Calculations on tetragonal BaIr2BAs (No. 107) with PBEsol yield an in-plane ρλ product of 32.87 10⁻¹⁶ Ω m², a ρ0 × λ (∥ c) of 27.40 10⁻¹⁶ Ω m², a VRH Poisson's ratio of 0.245, an aggregate compressional wave velocity VP of 4.158 km/s, a transverse elastic wave velocity in the polycrystal of 2.415 km/s and a Debye temperature from elastic wave velocities of 300.1 K. Calculations on rhombohedral Y2CuTe (No. 160) with r2SCAN yield an in-plane ρλ product of 20.82 10⁻¹⁶ Ω m² and a ρ0 × λ (∥ c) of 17.27 10⁻¹⁶ Ω m². Calculations on tetragonal Hf2NbSi (No. 123) with PBEsol yield an in-plane ρλ product of 9.920 10⁻¹⁶ Ω m², a VRH Poisson's ratio of 0.331, an aggregate compressional wave velocity VP of 4.425 km/s, a transverse elastic wave velocity in the polycrystal of 2.222 km/s and a Debye temperature from elastic wave velocities of 283.2 K. Calculations on tetragonal YZrO2 (No. 123) with r2SCAN yield an in-plane ρλ product of 7.514 10⁻¹⁶ Ω m² and a ρ0 × λ (∥ c) of 9.091 10⁻¹⁶ Ω m². With PBEsol, we obtain for tetragonal CaZr2Pd2 (No. 139) an in-plane ρλ product of 24.08 10⁻¹⁶ Ω m², a ρ0 × λ (∥ c) of 23.92 10⁻¹⁶ Ω m², a VRH Poisson's ratio of 0.362, an aggregate compressional wave velocity VP of 4.554 km/s, a transverse elastic wave velocity in the polycrystal of 2.120 km/s and a Debye temperature from elastic wave velocities of 251.5 K. Calculations on rhombohedral V2CuC (No. 166) (keeping the V2RhC lattice) with PBEsol yield an in-plane ρλ product of 9.453 10⁻¹⁶ Ω m² and a ρ0 × λ (∥ c) of 11.38 10⁻¹⁶ Ω m². Experimentally, Ta4CoSi (P4/mcc) has a Debye temperature of 346 K (polycrystal, calorimetric, heat capacity at 0.6-10 K). With PBEsol, we obtain for tetragonal Ta4CoSi (No. 97) an in-plane ρλ product of 12.74 10⁻¹⁶ Ω m², a ρ0 × λ (∥ c) of 15.15 10⁻¹⁶ Ω m², a VRH Poisson's ratio of 0.304, an aggregate compressional wave velocity VP of 5.074 km/s, a transverse elastic wave velocity in the polycrystal of 2.691 km/s and a Debye temperature from elastic wave velocities of 359.3 K. With BEEF-vdW, we obtain for trigonal PtAu (No. 164) an in-plane ρλ product of 7.025 10⁻¹⁶ Ω m² and a ρ0 × λ (∥ c) of 12.78 10⁻¹⁶ Ω m². With PBEsol, we obtain for Ru2Ni (P-3m1) (+0.8% biaxial strain in the (0001) plane) an in-plane ρλ product of 3.837 10⁻¹⁶ Ω m², a ρ0 × λ (∥ c) of 6.110 10⁻¹⁶ Ω m², an energy difference ΔE with respect to the unstrained lattice of 3.230 meV/atom and an average in-plane normal stress (+ tensile, − compressive) of 5.112 GPa. With r2SCAN, we obtain for tetragonal LaZr2Ni (No. 123) an in-plane ρλ product of 13.78 10⁻¹⁶ Ω m² and a ρ0 × λ (∥ c) of 11.60 10⁻¹⁶ Ω m². With PBEsol, we obtain for hexagonal ZrPdGa (No. 187) an in-plane ρλ product of 21.46 10⁻¹⁶ Ω m², a ρ0 × λ (∥ c) of 5.459 10⁻¹⁶ Ω m², a VRH Poisson's ratio of 0.323, an aggregate compressional wave velocity VP of 4.975 km/s, a transverse elastic wave velocity in the polycrystal of 2.545 km/s and a Debye temperature from elastic wave velocities of 331.9 K. With r2SCAN, we obtain for tetragonal Si3Sn (No. 139) an in-plane ρλ product of 3.987 10⁻¹⁶ Ω m² and a ρ0 × λ (∥ c) of 5.130 10⁻¹⁶ Ω m². With PBEsol, we obtain for SrAg2Al (R3m) (on the lattice of SrAg2Zn) an in-plane ρλ product of 9.056 10⁻¹⁶ Ω m² and a ρ0 × λ (∥ c) of 34.71 10⁻¹⁶ Ω m². With PBEsol, we obtain for trigonal ScAu2AgGa2 (No. 164) an in-plane ρλ product of 10.73 10⁻¹⁶ Ω m², a ρ0 × λ (∥ c) of 10.24 10⁻¹⁶ Ω m², a VRH Poisson's ratio of 0.364, an aggregate compressional wave velocity VP of 3.811 km/s, a transverse elastic wave velocity in the polycrystal of 1.763 km/s and a Debye temperature from elastic wave velocities of 229.2 K. With r²SCAN+rVV10, we obtain for HfZnNi (I4mm) an in-plane ρλ product of 18.78 10⁻¹⁶ Ω m² and a ρ0 × λ (∥ c) of 28.89 10⁻¹⁶ Ω m². With PBEsol, we obtain for hexagonal PdIrGe (No. 186) an in-plane ρλ product of 10.26 10⁻¹⁶ Ω m², a ρ0 × λ (∥ c) of 21.82 10⁻¹⁶ Ω m², a VRH Poisson's ratio of 0.377, an aggregate compressional wave velocity VP of 4.303 km/s, a transverse elastic wave velocity in the polycrystal of 1.912 km/s and a Debye temperature from elastic wave velocities of 261.3 K.